Calculated properties

With PBE0@PBE, we obtain for B20 RuGe (P213) (at 3 GPa) (remark: doubtful: the step to a band edge, which was taken from another method's bands, may not hold here) a calculated smallest direct gap of 0.877 eV. As measured, RuGe (B20 cubic, P213) at ambient pressure has a band gap of 0.15 eV (ceramic, electrical resistivity).

Calculations on N3TiZr2 (P-3m1) with LAK yield a density of states within about 0.2 eV of the Fermi level of 0.346 states/eV per atom.